Within evGW@r2SCAN, Sr2MgPbTe4 (P2/m, monoclinic) is found to have a computed smallest direct gap of 3.072 eV. Within r2SCAN0, RbGaGe (P63/mmc, hexagonal) (constrained to the KGaGe lattice) is found to have a computed smallest direct gap of 1.812 eV. InSbS3 (Cmc21) (+2.4% uniaxial strain along [010]) was studied in DFT (LDA), where its computed smallest direct gap equals 1.162 eV. As measured, unstrained BeSe (zincblende, F-43m) has a smallest direct gap of 5.5 eV (direct gap at zone centre). zinc blende BeSe (-1.2% (111) biaxial strain) was studied in GW (G0W0 from HSE06), where its computed smallest direct gap equals 6.151 eV. Au3VS3Se (R3m) was studied in DSH, where its computed smallest direct gap equals 2.036 eV. Within hybrid DFT (HSE06), BaSiF6 (Fm-3m) (+3% biaxial strain in the (001) plane) is found to have a computed smallest direct gap of 8.751 eV. Experiment gives AlAs (F-43m) a smallest direct gap of 3.01 eV (300 K). Within sX-LDA, AlAs (P42/mnm) is found to have a computed smallest direct gap of 1.940 eV. ordered Hf0.5Zr0.5O2 (Pmmn, orthorhombic) was studied in DFT-PBEsol, where its computed smallest direct gap equals 4.170 eV. Within QSGW, In2GaF5 (I4mm) (+2% uniaxial strain along [110]) is found to have a computed smallest direct gap of 5.750 eV. In experiments on ZnO (wurtzite, P63mc), the band gap is 3.35 eV (300 K, direct). ZnO (I4cm, tetragonal) was studied in hybrid DFT (HSE06), where its computed smallest direct gap equals 2.635 eV. Within hybrid DFT (HSE06), Y2C3N6 (C2/m, monoclinic) (-2.4% (001) biaxial strain) is found to have a computed smallest direct gap of 3.738 eV, an energy relative to the unstrained cell of 8.154 meV/atom and a mean in-plane stress, positive in tension of -4.440 GPa. TlPbTeCl (R3m, rhombohedral) was studied in DFT-PBEsol, where its computed smallest direct gap equals 0.669 eV. Within hybrid DFT (HSE06), Sr2TaNO3 (Cmcm) is found to have a computed smallest direct gap of 2.017 eV. Li2BaCaBi2 (P-3m1, trigonal) was studied in r2SCANh, where its computed smallest direct gap equals 1.369 eV. Within r2SCAN+D3(BJ)-ATM, Cd3Zn2S4Se (R3m, rhombohedral) (under uniaxial strain of -1.5% in the [11-20] direction) is found to have a computed smallest direct gap of 1.189 eV. RaAlInTe4 (I222) (-2.4% uniaxial strain along [100]) was studied in LMBJ, where its computed smallest direct gap equals 1.985 eV. LiYTe2 (I41/amd, tetragonal) was studied in HSEsol+SOC, where its computed smallest direct gap equals 1.097 eV, its hole mass (harmonic mean over directions) equals 0.257 m_e, its shear modulus (Hill average) equals 26.57 GPa, its Young's modulus (Hill average) equals 65.70 GPa, its elastic constant C11 equals 113.8 GPa and its elastic constant C12 equals 20.19 GPa. Within PBEsol0, LiH2I (Pmmn, orthorhombic) is found to have a computed smallest direct gap of 6.225 eV. Within DFT (LDA), CdHgZn2S4 (P-42m, tetragonal) is found to have a computed smallest direct gap of 0.728 eV. Measurements on Se (P3121) find a smallest direct gap of 1.95 eV (at an unstated temperature). t-Se was studied in HSE06+D3(BJ), where its computed smallest direct gap equals 1.817 eV. Cd2SnSiP4 (I-4, tetragonal) (+2.4% equibiaxial strain in (110), other strain components zero) was studied in hybrid DFT (HSE06), where its computed smallest direct gap equals 1.655 eV. When Cd0.25Zn0.75O (alloy, P63mc) is measured, the band gap is 2.46 eV (film, near-band-edge luminescence). Within hybrid DFT (HSE06), ordered Cd0.25Zn0.75O (R-3m, rhombohedral) (constrained to the MgZn3O4 lattice) is found to have a computed smallest direct gap of 2.369 eV. MgCd2BeSe4 (Pm, monoclinic) was studied in hybrid DFT (HSE06), where its computed smallest direct gap equals 2.307 eV. As measured, K3Sb (P63/mmc) has a band gap of 1.1 eV (hexagonal, n-type photocathode). hexagonal K3Sb was studied in hybrid DFT (HSE06), where its computed smallest direct gap equals 1.000 eV. SrSnS2 (R-3m, rhombohedral) was studied in DFT (LDA), where its computed smallest direct gap equals 1.184 eV. Within HSEsol, BaPbS2 (Pm, monoclinic) is found to have a computed smallest direct gap of 1.714 eV. Within r2SCAN+D3(BJ), CdSiS3 (R-3, rhombohedral) (constrained to the ZnSiS3 lattice) is found to have a computed smallest direct gap of 1.808 eV. Within GW (G0W0 from HSE06), BeH2 (I-42d, tetragonal) (under uniaxial strain of -1.2% in the [100] direction) is found to have a computed smallest direct gap of 9.032 eV. As measured, CuCNS (rhombohedral beta-CuCNS, R3m) has a smallest direct gap of 3.84 eV (film, UV-vis absorption). Within hybrid DFT (HSE06), CuCNS (P63mc) is found to have a computed smallest direct gap of 3.684 eV. SrSnSeO6 (P312) was studied in hybrid DFT (HSE06), where its computed smallest direct gap equals 4.314 eV. MgAl2GeN4 (I-42m, tetragonal) (+1.5% (100) biaxial strain) was studied in MN15, where its computed smallest direct gap equals 6.092 eV. Measurements on unstrained Zn2SiO4 (willemite, R-3) find a band gap of 5.4 eV. Zn2SiO4 phase III (applied [001]–[010] shear of +1.5%) was studied in hybrid DFT (HSE06), where its computed smallest direct gap equals 4.659 eV, its energy relative to the unstrained cell equals 0.393 meV/atom and its shear stress equals 0.673 GPa.